{"formula": "FeB-type zirconium monogermanide", "xc": "phonons alone in r2SCAN, at 300 K", "electron λ_mfp (300 K, r2SCAN, any SOC correction applied) [nm]": 17.6, "intrinsic (phonon-limited) resistivity ρe-ph at T = 300 K (r²SCAN plus SOC correction, if any) [micro-ohm cm]": 26.78}
{"formula": "hexagonal ZrP", "sg": "P63/mmc", "xc": "isotropic Eliashberg theory in r2SCAN", "isotropic Eliashberg Tc (r2SCAN, SOC-corrected where applicable) [K]": 0.0}
{"formula": "(001) YSbO4 surface", "sg": "P21/c", "xc": "r2SCAN", "surface energy σ [J/m2]": 1.44}
{"formula": "(101) Ta4SiB surface", "sg": "P4/mcc", "xc": "r2SCAN", "surface energy σ [J/m2]": 3.18}
{"formula": "Mg3V2O8", "sg": "Cmce", "xc": "HSE06, on the structure from r2SCAN", "high-frequency dielectric constant (HSE06)": 3.44}
{"formula": "Ti4NbIn3", "sg": "I4/mmm", "xc": "r2SCAN+rVV10", "net magnetic moment μ [μ_B/atom]": 0.00}
{"formula": "α-quartz-type gallium arsenate", "sg": "P3121", "xc": "r2SCAN", "D_calc [g/cm³]": 4.19, "formation energy with respect to competing phases [meV/atom]": -56, "E_coh per atom [eV atom⁻¹]": 4.45, "measured": "density = 4.2 g/cm³ (hexagonal, calculated from X-ray cell)"}
{"formula": "MgPd2Si", "sg": "Cmcm", "xc": "r2SCAN", "E_f [eV atom⁻¹]": -0.69}
{"formula": "Rb2Na3InO4", "sg": "Pnnm", "xc": "HSE06+D3", "atomic volume [A^3/atom]": 16.6}
{"formula": "2H-silver aluminate", "xc": "HSE06", "remark": "without LO-TO splitting", "ω_max(Γ) [1/cm]": 819, "measured": "AgAlO2 (3-layer polytype, R-3m): highest zone-centre phonon = 711 cm⁻¹ (powder, Raman)"}
{"formula": "YBiTe", "sg": "Pnma", "case": "(001) surface", "xc": "r2SCAN+rVV10", "surface energy σ [J/m2]": 0.65}
{"formula": "(010) RuAsTe surface", "sg": "P21/c", "xc": "r2SCAN", "surface energy σ [J/m2]": 1.12}
{"formula": "Ca3MgSe4", "sg": "Cmmm", "case": "temperature: 300", "xc": "Boltzmann equation in r2SCAN", "avg. lattice thermal conductivity (LTC) at 300 K with the r2SCAN meta-GGA [W/mK]": 5.4, "lowest directional κL at 300 K (r2SCAN, phonon BTE) [W/mK]": 4.89, "r2SCAN Boltzmann-transport lattice thermal conductivity anisotropy (highest/lowest direction) at 300 K": 1.15, "mean phonon Γ/ω at 300 K (r2SCAN BTE) [%]": 2.50, "proportion of κL due to wave-like phonon tunnelling at 300 K (Boltzmann equation, r2SCAN) [%]": 6.00}
{"formula": "petedunnite (CaZnSi2O6)", "sg": "C2/c", "case": "(22-1) facet", "xc": "r2SCAN", "surface energy σ [J/m2]": 1.13}
{"formula": "Ca2HfO4", "sg": "Pbam", "xc": "an optimally tuned hybrid (PBE-based)", "tuned SR EXX fraction [%]": 28.5, "WF spread Ω for the orbital used to tune the hybrid [Å²]": 1.15}
{"formula": "LiScVO4", "sg": "Imma", "xc": "r2SCAN", "Λ50 at 300 K (phonon BTE, r2SCAN) [nm]": 14.5, "Γ_4ph/Γ_total of heat-carrying phonons at 300 K (r2SCAN, BTE) [%]": 9.0}